Calculated properties

CuInTe2 (space group I-42d), -1% biaxial strain in the (001) plane by CHGNet 0.3.0 (machine-learned potential) -> mean atomic volume 31 Å^3/atom [measured: unstrained CuInTe2 (I-42d): volume = 29.33 Å³/atom (diffraction)]
Bi2Si3O9 (space group P6_3/m, No. 176), -1.2% uniaxial deformation along [1-100] by DFT (r2SCAN) -> average electron effective mass 0.84 m_0
MoInO4 (space group P-3m1, No. 164) by vdW-DF (remark: doubtful: it includes the strain energy of another functional's geometry) -> heat of formation -1.9 eV per atom
ScGe3O6H3 (space group R3m, No. 160) by HSEsol -> calculated min. direct gap 3.290 eV
B2 tin monotelluride by hybrid DFT (HSE06) -> mean atomic volume 29 Å^3/atom [measured: SnTe (Fm-3m): volume = 31.55 Å³/atom (diffraction)]
MgCdSe2 (space group P4/mmm, No. 123) by DFT (r2SCAN) -> density ρ 5.582 g/cm³, mean distance to the closest neighbouring atom 2.797 Å, cell parameter a 3.956 Å, lattice constant c 5.601 Å, average nearest-neighbor distance at the 6-coordinate Cd site 2.798 Å
Cs2Au2HfSe4 (space group C222, No. 21) by DFT (LDA) (remark: doubtful: it includes the strain energy of another functional's geometry) -> heat of formation -0.9 eV per atom
epsilon-cobalt metal (space group P4_132, No. 213) by hybrid DFT (HSE06) -> magnetic moment 1.9 μB per atom [measured: Co (close-packed): saturation moment per atom = 1.7 μB]